Q: What does r2SCAN meta-GGA give for tin interstitial migration in zinc-blende InP (F-43m, cubic) (path: the lowest for long-range travel, charge +2) (remark: a rival form or path lies close; this method missed its lab check)?
A: The minimum eigenvalue of ΔP_ij = P_ij(saddle) − ⟨P_ij(ground state)⟩, averaged over orientations, P being the elastic dipole tensor (positive for expansion) is -6.4 eV, the second-largest eigenvalue of the migration dipole tensor P_sad − ⟨P_gs⟩, ground state averaged over its orientations, positive sign for dilation is -4.5 eV and the highest principal value of the activation elastic dipole tensor (saddle point minus orientation-averaged ground state, positive for expansion) is 9.9 eV.

Task: estimate the RPBE//rev-vdW-DF2 result for CoSi(100) (Co/Si termination) with an N,N'-dimethylacetamidinate adlayer (1.17 nm² cell, Me-amd: N,N'-dimethylacetamidinate) (remark: not checked against measurements; at best metastable in rev-vdW-DF2; a forced packing, past saturation).
Answer: coverage-dependent average formation energy per adsorbate, θ = 5.1 nm⁻², relative to CH4, NH3 and H2 in the gas phase 7.49 eV

Task: estimate the RPBE//rev-vdW-DF2 result for the splitting of adsorbed CH3Br into adsorbed CH3 and one bromine adatom on the silicon-terminated (10-11) plane of hexagonal MoSi2 (remark: not checked against measurements; the surface itself rearranges).
Answer: reaction energy at infinite separation of the adsorbed species -1.55 eV

Q: What does scalar-relativistic PBE0 give for the Sc–Hf pair (neutral atoms, isolated) (lowest-energy state found, with respect to the isolated atoms) (remark: not checked against measurements)?
A: The E_int at R = 0.7 Å is 611.3 eV, the E_int at R = 0.8 Å is 360.9 eV and the E_int at R = 0.9 Å is 217.9 eV.

Task: estimate the GGA-PBEsol result for Mn_Ti in C54-Si2Ti (remark: not checked against measurements).
Answer: ΔE_f at a hydrostatic volume change ΔV/V_0 = -1.5% -121 meV, ΔE_f at a hydrostatic volume change ΔV/V_0 = +1.5% 117 meV, ΔE_f at -2% biaxial strain in the (001) plane -308 meV, ΔE_f at +2% biaxial strain in the (001) plane 231 meV, change in defect formation energy at -1% strain under uniaxial stress along [100] -66 meV and change in defect formation energy at +1% strain under uniaxial stress along [100] 58 meV

Q: What does r2SCAN meta-GGA give for a nearest-neighbor Vac_C–Vac_C pair in 3C-CSi (most stable geometry for each charge state) (remark: not checked against measurements)?
A: The defect relaxation volume for q = 0 is -1.8 Å³, the biaxial strain coefficient of the defect formation energy ((001) plane, tensile positive), lowest value over all orientations, charge state 0 is -41 meV/%, the maximum dE_f/dε over defect orientations for biaxial tensile strain in the (001) plane, charge state 0 is 71 meV/%, the minimum ∂E_form/∂ε over orientations, uniaxial tension along [110] with lateral relaxation, charge state 0 is -91 meV/% and the strain sensitivity of the defect formation energy under [110] uniaxial tensile stress, signed maximum over orientations (q = 0) is 167 meV/%.

Q: What does optB88-vdW//rev-vdW-DF2 give for AlF on Mo(110) (remark: the same calculation in rev-vdW-DF2 missed its lab check on binding energies)?
A: The harmonic free energy of adsorption at 10 Pa and 200 °C is -1.35 eV, the harmonic free energy of adsorption at 10 Pa and 300 °C is -1.12 eV and the harmonic free energy of adsorption at 10 Pa and 400 °C is -0.90 eV.

Q: What does harmonic transition-state theory on rev-vdW-DF2 give for the reaction CNH2* → NH2* + C* on Si-terminated HfSi(210) (axes b < c < a) (remark: this method missed its lab check on barriers; the surface itself rearranges; a lower minimum than the products' lies just after the saddle)?
A: The log10 of the reverse rate coefficient in s⁻¹ per surface site at 300 °C, for unit coverages of the reacting species is 3.3.

Task: estimate the r²SCAN+rVV10 result for a surface Ir atom (bonded to 9 Ir, and to Cl of the adsorbate; 1.2 Å below the adsorbate-free surface's top heavy atom) beside intact adsorbed SiMe3Cl on Ir(111)-(2×2) with 0.25 ML of O in fcc sites (adsorption density 0.98 nm⁻²) (remark: at best metastable, as a reacted form is lower).
Answer: shortest Ir–Ir bond length 2.72 angstrom, length of the longest iridium–iridium bond 2.73 angstrom and length of the Ir-Cl bond to the adsorbed species 2.53 angstrom

Task: estimate the HSE06-D3(BJ)//r²SCAN+rVV10 result for the reaction O-H* + SiMe3Cl + MeNH2 → O-SiMe3* + MeNH2·HCl (first ligand exchange) on SiO2(101) surface (α-cristobalite) bearing 4.9 OH/nm² as single silanols (cell cross-section 1.63 nm² parallel to the surface) (remark: r2SCAN+rVV10 missed its lab check on barriers).
Answer: forward reaction barrier from the adsorbed state 0.79 eV, energy of the transition state above the separated reactants -0.68 eV, reverse activation energy from the adsorbed products 1.64 eV and overall reaction barrier, maximum energy rise from any state to a subsequent state, including product desorption 1.46 eV

Q: What does binary-encounter-Bethe (BEB) theory on Hartree-Fock orbitals with an ωB97M-V threshold give for gaseous WF5(NEtMe) (name: (ethylmethylamido)pentafluorotungsten) (remark: not checked against measurements; Hartree-Fock's electronic state may differ from DFT's)?
A: The Maxwellian EII rate coefficient at kT_e = 2 eV is 1.2e-16 m³/s, the Maxwellian EII rate coefficient at kT_e = 3 eV is 1.2e-15 m³/s, the Maxwellian EII rate coefficient at kT_e = 5 eV is 1e-14 m³/s and the Maxwellian EII rate coefficient at kT_e = 10 eV is 7.6e-14 m³/s.

Q: What does RPBE ΔSCF on r²SCAN+rVV10 geometries give for a surface Rh atom (bonded to 9 Rh, and to Mg of the adsorbate; level with the adsorbate-free surface's top heavy atom; one of 3 alike) beside reacted MgCp2 (split into C5H5Mg (on Rh) and C5H5 (on Rh)) on clean (111) surface of rhodium (adsorption density 1.01 nm⁻²) (remark: its lab check passed, but had no case like this; other products may be lower)?
A: The E_B(Rh 3d5/2) (E_F = 0, calibrated to one experimental line) is 306.79 eV and the Rh 3d5/2 binding energy shift relative to the substrate peak is -0.43 eV.

Task: estimate the B2GP-PLYP-D3(BJ)//ωB97X-D3(BJ) result for the removal of one hydrogen atom from an isolated SiHF2I molecule to leave SiF2I (remark: not checked against measurements).
Answer: bond strength (BDE, 0 K) 3.86 eV

Q: What does LAK + Boltzmann transport with a constant mean free path give for HfRhSi (Pnma, orthorhombic) (r2SCAN-relaxed structure, b < a < c) (remark: the same calculation in r2SCAN missed its lab check; a component's sign depends on the scattering that is assumed)?
A: The ordinary R_H at 295 K (H ∥ a, low-field limit, negative if electron-like) is -0.929 ×10⁻¹⁰ m³/C, the low-field ordinary Hall constant at 295 K for a field applied along the b direction (positive if hole-like) is 1.98 ×10⁻¹⁰ m³/C, the ordinary Hall resistivity per unit field ρ_H/B at 295 K for weak B along c (negative for electron-like conduction) is 1.02 ×10⁻¹⁰ m³/C and the direction-averaged ordinary low-field Hall coefficient R_H at 295 K (negative for electrons) is 0.690 ×10⁻¹⁰ m³/C.

Task: estimate the r2SCAN meta-GGA result for AsGa (F-43m, cubic) (uniaxial tension along [111] superimposed on a constant hydrostatic pressure of 8 GPa, other stress components relaxed, stress and strain relative to the hydrostatic state).
Answer: enthalpy change ΔH at a tensile strain of 15% 212.2 meV/atom, enthalpy change ΔH at a tensile strain of 17.5% 277.4 meV/atom, enthalpy change ΔH at a tensile strain of 20% 345.6 meV/atom, enthalpy change ΔH at a tensile strain of 21.4% 384.0 meV/atom, enthalpy change ΔH at a tensile strain of 22.5% 414.6 meV/atom and enthalpy change ΔH at a tensile strain of 23.8% 448.5 meV/atom

Q: What does DFT-LDA give for a stack of α-In2Se3 (fourfold side down), α-In2Se3 (fourfold side down) and α-In2Se3 (fourfold side up) (bottom to top) in AbBcA CaAbC BaCcB stacking (stacking listed bottom to top, anions in uppercase) (remark: not checked against measurements)?
A: The lattice constant set equal to that of the freestanding monolayer is 3.982 angstrom.

Task: estimate the ωB97M-V//ωB97X-D3(BJ) result for gaseous In(NMe3) (name: (trimethylamine)indium) (remark: not checked against measurements; more diffuse functions might bind the anion more; the ion is at best metastable; a dipole-bound anion wouldn't show in this basis).
Answer: adiabatic electron affinity EA_ad -0.02 eV

Task: estimate the r²SCAN+rVV10//PBE0-D3(BJ) result for the gas-phase reaction Al(CH3CH(CH2)CH3)2(MeCp) → AlH(CH3CH(CH2)CH3)(MeCp) + CH3C(CH2)CH3 (remark: the same calculation in ωB97M-V missed its lab check).
Answer: ΔH_r(T = 298 K) 102.0 kJ/mol

Task: estimate the rev-vdW-DF2 result for the AlNi (100) surface (Pm-3m, cubic) (outer planes as cut: Ni/Al/Ni/Al at depths of 0.0/1.4/2.9/4.3 Å) (remark: not checked against measurements).
Answer: work function φ 4.94 eV
As measured, AlNi (CsCl structure (B2), Pm-3m) has a work function of 4.81 eV ((110) face, photoemission low-energy cutoff).

Task: estimate the GGA-PBEsol result for Vac_Si in SiZr (Cmcm, orthorhombic) (remark: the same calculation in r2SCAN missed its lab check on diffusion in compounds).
Answer: migration barrier along the a axis 3.90 eV, E_a for diffusion ∥ a, including the formation energy, stoichiometric material at 300 °C 6.34 eV, migration barrier along c 0.72 eV and c-axis diffusion activation energy Q, E_f + E_m, stoichiometric composition at 300 °C 3.16 eV

Q: What does r2SCAN meta-GGA give for an In atom (bonded to 6 O at 2.08 to 2.58 Å) in amorphous In-Ga oxide (In:Ga = 1:1) (defect-free, quenched sample 2) (remark: such values missed their lab check, which had only other elements; a learned potential made the glass)?
A: The nuclear quadrupole interaction constant C_Q(¹¹⁵In) is 310 MHz and the electric field gradient asymmetry parameter is 0.34.

Task: estimate the r2SCAN meta-GGA result for an O atom (bonded to 3 In and 1 Zn; to 3 In without the defect; 3.48 Å from the defect) at interstitial H (charge -1; as a hydroxyl; nearest metals Zn at 2.5 Å, Zn at 2.6 Å, Ga at 2.7 Å, In at 2.8 Å and Ga at 3.0 Å) in amorphous In-Ga-Zn oxide (In:Ga:Zn = 2:1:1) (remark: not checked against measurements; a learned potential made the glass; the structure isn't a minimum in HSE06; metals trap two of the electrons, and in HSE06 such forms are almost never as stable as charge +1; includes a lasting rearrangement of the glass; without the cell's charged background, about 0.2 eV higher per unit of positive charge; with the core hole its sign may differ).
Answer: O 1s XPS binding energy shift (initial-state approximation) referenced to the mean of all O sites in the defect-free film -0.02 eV and initial-state contribution to the O 1s binding energy shift, referenced to the same atom with no defect present 0.32 eV

Task: estimate the r2SCAN meta-GGA result for substitutional rhodium on an tungsten site in a-Ni55W45 (averaged over sites) (remark: not checked against measurements; a learned potential made the glass; only 1 site gave a value).
Answer: substitution energy with bulk Rh and bulk W as reference states -0.05 eV

Q: What does HSE06 hybrid DFT give for SrNi3Ge2 (P63/mmc) (remark: not checked against measurements; this method has a lower state, which isn't used)?
A: The Sharvin conductance per unit area through the (0001) plane is 0.127 ×10¹⁵ S/m², the Sharvin conductance per unit area through the (10-10) plane is 0.725 ×10¹⁵ S/m², the Sharvin conductance per unit area through the (11-20) plane is 0.707 ×10¹⁵ S/m², the Sharvin conductance per unit area through the (10-11) plane is 0.706 ×10¹⁵ S/m² and the average Sharvin conductance per unit area over all plane orientations is 0.571 ×10¹⁵ S/m².